Simulation summary

| compound | space group | case | method | remark | mean atomic volume [A^3/atom] | measured |
|---|---|---|---|---|---|---|
| SrPbO3 | Pm-3m | - | SevenNet-0 (machine-learned potential) | - | 15.8 | SrPbO3 (Pnma): volume = 14.54 Å³/atom (diffraction) |
| Cu3Ni | No. 139 | -2% [100] uniaxial strain | GGA-PBEsol | - | 11.0 | - |
| ordered Si0.5Ge0.5 | No. 4 | - | GFN1-xTB (tight binding) | - | 23.1 | - |
| SrPbSi2O6 | P4/mmm | - | GGA-PBE | - | 10.3 | - |
| ordered Ga0.5Al0.5Sb0.25As0.75 | No. 8 | biaxially strained by +0.75% in the (010) plane | GGA-PBE | - | 25.4 | - |
| MgIn2HfO6 | No. 187 | - | GGA-PBE | - | 13.1 | - |
| Sr6CN2Te | No. 123 | - | GGA-PBE | - | 26.3 | - |
| InGaSe2 | R3m | - | PBE+D3(BJ) | - | 26.8 | - |
| RuCoIr2Si8 | No. 10 | at 2.5 GPa | PET-MAD-S 1.6 (machine-learned potential) | doubtful: it relaxed to a cell whose proportions differ from the given one's by over 8% | 14.3 | - |
| PtWS4 | No. 10 | - | vdW-DF-cx | - | 18.5 | - |
| AgCd2GaO4 | No. 10 | - | MACE-MPA-0 (machine-learned potential) | - | 13.0 | - |
| VW3MoC4N | No. 8 | +0.75% [100] uniaxial strain | GGA-PBEsol | - | 10.0 | - |
| BiPd | No. 194 | +0.8% [1-100] uniaxial strain | GGA-PBEsol | - | 22.1 | unstrained BiPd (P63/mmc): volume = 22.04 Å³/atom (diffraction) |
| NaBiS2 | No. 12 | - | MACE-MPA-0 (machine-learned potential) | - | 24.5 | - |
| HfTaN2 | No. 129 | - | PET-MAD-S 1.6 (machine-learned potential) | - | 11.1 | - |
| BeBrCl | No. 55 | -3% [001] uniaxial strain | DFT-LDA | - | 22.0 | - |